SevenNet-0 (machine-learned potential) predicts that TiVNi6 [Cmmm, #65] has a shear modulus (Hill average) of 66.06 GPa, a Young's modulus (Hill average) of 179.3 GPa, a Poisson's ratio (Hill average) of 0.357, a longitudinal speed of sound in a polycrystal of 6.032 km/s, a transverse speed of sound in a polycrystal of 2.844 km/s and an elastic Debye temperature of 422.6 K. PET-MAD-S 1.6 (machine-learned potential) gives MgHfRuPt [F-43m, #216] a shear modulus (Hill average) of 62.31 GPa, a Young's modulus (Hill average) of 165.1 GPa, an elastic constant C11 of 211.8 GPa, an elastic constant C12 of 130.0 GPa, an elastic constant C44 of 82.59 GPa and a Poisson's ratio (Hill average) of 0.325. PET-OMat-S (machine-learned potential) predicts that Ca2PdSe [R-3m, #166] has a shear modulus (Hill average) of 23.18 GPa, a Young's modulus (Hill average) of 59.25 GPa, an elastic constant C11 of 72.62 GPa, an elastic constant C12 of 25.82 GPa, an elastic constant C13 of 32.00 GPa and an elastic constant C33 of 75.61 GPa. PBEsol predicts that MgHfF6 [C2/m] has a shear modulus (Hill average) of 36.91 GPa, a Young's modulus (Hill average) of 92.34 GPa, a Poisson's ratio (Hill average) of 0.251, a longitudinal speed of sound in a polycrystal of 5.165 km/s and a transverse speed of sound in a polycrystal of 2.978 km/s. PET-MAD-S 1.6 (machine-learned potential) predicts that CaMgSF2 [P4mm, #99] has a shear modulus (Hill average) of 30.43 GPa, a Young's modulus (Hill average) of 79.99 GPa, an elastic constant C11 of 148.3 GPa, an elastic constant C12 of 36.43 GPa, an elastic constant C13 of 59.17 GPa and an elastic constant C33 of 71.91 GPa. PET-OMat-S (machine-learned potential) predicts that PdSnBi2 [Cmmm, #65] has a shear modulus (Hill average) of 14.69 GPa, a Young's modulus (Hill average) of 40.08 GPa, a Poisson's ratio (Hill average) of 0.364, a longitudinal speed of sound in a polycrystal of 2.689 km/s, a transverse speed of sound in a polycrystal of 1.243 km/s and an elastic Debye temperature of 137.1 K. MACE-MPA-0 (machine-learned potential) predicts that YZr2Cu [P4mm, #99] has a shear modulus (Hill average) of 35.56 GPa, a Young's modulus (Hill average) of 91.18 GPa, an elastic constant C11 of 126.6 GPa, an elastic constant C12 of 33.91 GPa, an elastic constant C13 of 52.03 GPa and an elastic constant C33 of 99.38 GPa. MACE-MPA-0 (machine-learned potential) predicts that Pd3SnSe5 [R3] has a shear modulus (Hill average) of 20.09 GPa, a Young's modulus (Hill average) of 53.96 GPa, an elastic constant C11 of 92.66 GPa, an elastic constant C12 of 43.83 GPa, an elastic constant C13 of 43.53 GPa and an elastic constant C33 of 72.62 GPa. PET-OMAD-S (machine-learned potential) predicts that LiSr2NTe [P4/mmm, #123] has a shear modulus (Hill average) of 37.39 GPa, a Young's modulus (Hill average) of 89.47 GPa, an elastic constant C11 of 111.8 GPa, an elastic constant C12 of 19.68 GPa, an elastic constant C13 of 28.89 GPa and an elastic constant C33 of 70.09 GPa. PET-MAD-S 1.6 (machine-learned potential) predicts that OsRuSb4 [P2/m, #10] has a shear modulus (Hill average) of 87.51 GPa, a Young's modulus (Hill average) of 211.1 GPa, a Poisson's ratio (Hill average) of 0.206, a longitudinal speed of sound in a polycrystal of 4.882 km/s, a transverse speed of sound in a polycrystal of 2.969 km/s and an elastic Debye temperature of 350.1 K. In experiments on RbI (Fm-3m), the Young's modulus is 13 GPa (polycrystal, 298 K), the Poisson's ratio is 0.303 (isotropic average of measured elastic constants) and the longitudinal speed of sound is 2.245 km/s (298 K). In experiments on RbI (NaCl structure, Fm-3m), the shear modulus is 5.03 GPa (polycrystal, 298 K, Voigt-Reuss-Hill average of single-crystal constants, from single-crystal elastic constants) and the transverse speed of sound is 1.179 km/s (polycrystal, derived from elastic constants and density, VRH average). PET-OMAD-S (machine-learned potential) predicts that RbI [P63/mmc] has a shear modulus (Hill average) of 4.28 GPa, a Young's modulus (Hill average) of 11.35 GPa, an energy relative to the rocksalt structure of 17.49 meV/atom, a Poisson's ratio (Hill average) of 0.327, a longitudinal speed of sound in a polycrystal of 2.137 km/s and a transverse speed of sound in a polycrystal of 1.084 km/s. PBEsol predicts that Li2AuAs [Cmcm, #63] has a shear modulus (Hill average) of 22.38 GPa, a Young's modulus (Hill average) of 57.41 GPa, a Poisson's ratio (Hill average) of 0.283, a longitudinal speed of sound in a polycrystal of 3.252 km/s, a transverse speed of sound in a polycrystal of 1.790 km/s and an elastic Debye temperature of 231.1 K. MACE-MPA-0 (machine-learned potential) gives Sc3Bi2AgSe8 [R3m, #160] a shear modulus (Hill average) of 8.47 GPa, a Young's modulus (Hill average) of 23.84 GPa, an elastic constant C11 of 55.68 GPa, an elastic constant C12 of 33.98 GPa, an elastic constant C13 of 36.50 GPa and an elastic constant C33 of 63.06 GPa. PET-OMAD-S (machine-learned potential) predicts that Cu6AuAl [P-6m2, #187] has a shear modulus (Hill average) of 45.78 GPa, a Young's modulus (Hill average) of 124.4 GPa, an elastic constant C11 of 213.0 GPa, an elastic constant C12 of 127.2 GPa, an elastic constant C13 of 99.76 GPa and an elastic constant C33 of 240.0 GPa. PET-MAD-S 1.6 (machine-learned potential) predicts that Mg4LaSi3 [P4/mmm, #123] has a shear modulus (Hill average) of 42.92 GPa, a Young's modulus (Hill average) of 104.9 GPa, an elastic constant C11 of 128.3 GPa, an elastic constant C12 of 31.74 GPa, an elastic constant C13 of 34.71 GPa and an elastic constant C33 of 107.9 GPa. PET-OMAD-S (machine-learned potential) predicts that Hf2RuPd [Fm-3m, #225] has a shear modulus (Hill average) of 37.09 GPa, a Young's modulus (Hill average) of 103.8 GPa, an elastic constant C11 of 197.7 GPa, an elastic constant C12 of 161.1 GPa, an elastic constant C44 of 59.37 GPa and a Poisson's ratio (Hill average) of 0.400. GAM gives LiFeF6 [P312, #149] a shear modulus (Hill average) of 12.62 GPa, a Young's modulus (Hill average) of 32.86 GPa, an elastic constant C11 of 45.98 GPa, an elastic constant C12 of 17.75 GPa, an elastic constant C13 of 14.94 GPa and an elastic constant C33 of 63.88 GPa. PBEsol gives Na2PbGeTe4 [I-42m] a shear modulus (Hill average) of 3.85 GPa, a Young's modulus (Hill average) of 10.96 GPa, a highest zone-centre vibration of the computed cell of 212.6 cm⁻¹, a Poisson's ratio (Hill average) of 0.423, a longitudinal speed of sound in a polycrystal of 2.229 km/s and a transverse speed of sound in a polycrystal of 0.812 km/s. MACE-MPA-0+D3(BJ) (machine-learned potential) gives MgCd3S2TeSe [Cm, #8] a shear modulus (Hill average) of 13.04 GPa, a Young's modulus (Hill average) of 35.90 GPa, a highest zone-centre vibration of the computed cell of 315.8 cm⁻¹, an energy of mixing from MgCd3S2Se2 and MgCd3S2Te2 in the Fmm2 structure of 4.707 meV/atom, a Poisson's ratio (Hill average) of 0.377 and a longitudinal speed of sound in a polycrystal of 3.733 km/s. PET-OMat-S (machine-learned potential) gives Hf2SnSiO8 [Cmm2, #35] a shear modulus (Hill average) of 109.4 GPa, a Young's modulus (Hill average) of 279.6 GPa, a Poisson's ratio (Hill average) of 0.278, a longitudinal speed of sound in a polycrystal of 6.815 km/s, a transverse speed of sound in a polycrystal of 3.779 km/s and an elastic Debye temperature of 556.7 K. MACE-MPA-0 (machine-learned potential) predicts that ZnIn2S2TeSe [P1] has a shear modulus (Hill average) of 16.88 GPa, a Young's modulus (Hill average) of 43.23 GPa, a highest zone-centre vibration of the computed cell of 290.8 cm⁻¹, an energy of mixing from ZnIn2S2Se2 and ZnIn2S2Te2 in the P1 structure of 2.128 meV/atom, a Poisson's ratio (Hill average) of 0.281 and a longitudinal speed of sound in a polycrystal of 3.436 km/s. PET-OMAD-S (machine-learned potential) predicts that AgCuTl2S4 [I-4, #82] has a shear modulus (Hill average) of 17.37 GPa, a Young's modulus (Hill average) of 47.58 GPa, an elastic constant C11 of 71.53 GPa, an elastic constant C12 of 53.14 GPa, an elastic constant C13 of 55.75 GPa and an elastic constant C33 of 76.04 GPa. MACE-MPA-0 (machine-learned potential) gives Pt10PbGe [P-1, #2] a shear modulus (Hill average) of 25.86 GPa, a Young's modulus (Hill average) of 74.17 GPa, a Poisson's ratio (Hill average) of 0.434, a longitudinal speed of sound in a polycrystal of 3.437 km/s, a transverse speed of sound in a polycrystal of 1.174 km/s and an elastic Debye temperature of 156.3 K. SevenNet-l3i5 (machine-learned potential) gives MgAg2Sn [P4/mmm, #123] a shear modulus (Hill average) of 8.19 GPa, a Young's modulus (Hill average) of 23.53 GPa, an elastic constant C11 of 79.46 GPa, an elastic constant C12 of 47.90 GPa, an elastic constant C13 of 55.37 GPa and an elastic constant C33 of 79.64 GPa. MACE-MPA-0 (machine-learned potential) gives BaCaZn2Ge2 [P-3m1] a shear modulus (Hill average) of 22.68 GPa, a Young's modulus (Hill average) of 57.15 GPa, an elastic constant C11 of 103.7 GPa, an elastic constant C12 of 27.42 GPa, an elastic constant C13 of 36.12 GPa and an elastic constant C33 of 31.44 GPa. LDA predicts that CuAgHgSnSe4 [I-4, #82] has a shear modulus (Hill average) of 18.53 GPa, a Young's modulus (Hill average) of 50.64 GPa, a highest zone-centre vibration of the computed cell of 225.3 cm⁻¹, an energy of mixing from Cu2HgSnSe4 and Ag2HgSnSe4 in the I-42m structure of -3.347 meV/atom, a Poisson's ratio (Hill average) of 0.367 and a longitudinal speed of sound in a polycrystal of 3.628 km/s. PBEsol predicts that ordered Ti2Se0.5S0.5 [P-6m2, #187] has a shear modulus (Hill average) of 74.54 GPa, a Young's modulus (Hill average) of 187.7 GPa, an elastic constant C11 of 192.8 GPa, an elastic constant C12 of 81.06 GPa, an elastic constant C13 of 89.13 GPa and an elastic constant C33 of 281.3 GPa. PET-OMAD-S (machine-learned potential) gives Be4IrTl [F-43m, #216] a shear modulus (Hill average) of 74.66 GPa, a Young's modulus (Hill average) of 193.6 GPa, an elastic constant C11 of 264.5 GPa, an elastic constant C12 of 105.5 GPa, an elastic constant C44 of 71.59 GPa and a Poisson's ratio (Hill average) of 0.296. MACE-MPA-0 (machine-learned potential) gives Zr4AuGaN2 [P-6m2] a shear modulus (Hill average) of 63.47 GPa, a Young's modulus (Hill average) of 167.2 GPa, an elastic constant C11 of 239.4 GPa, an elastic constant C12 of 104.2 GPa, an elastic constant C13 of 116.5 GPa and an elastic constant C33 of 221.0 GPa. PET-OMat-S (machine-learned potential) predicts that RbScGeBr6 [P312, #149] has a shear modulus (Hill average) of 4.56 GPa, a Young's modulus (Hill average) of 12.12 GPa, an elastic constant C11 of 25.75 GPa, an elastic constant C12 of 14.53 GPa, an elastic constant C13 of 7.99 GPa and an elastic constant C33 of 10.40 GPa. PET-OMat-S (machine-learned potential) predicts that Ta4CN [C2/m, #12] has a shear modulus (Hill average) of 110.9 GPa, a Young's modulus (Hill average) of 289.8 GPa, a Poisson's ratio (Hill average) of 0.306, a longitudinal speed of sound in a polycrystal of 5.127 km/s, a transverse speed of sound in a polycrystal of 2.708 km/s and an elastic Debye temperature of 376.5 K. SevenNet-0 (machine-learned potential) gives Sr2ZnAl7 [P-4m2, #115] a shear modulus (Hill average) of 12.64 GPa, a Young's modulus (Hill average) of 34.96 GPa, an elastic constant C11 of 70.17 GPa, an elastic constant C12 of 27.52 GPa, an elastic constant C13 of 45.07 GPa and an elastic constant C33 of 79.74 GPa.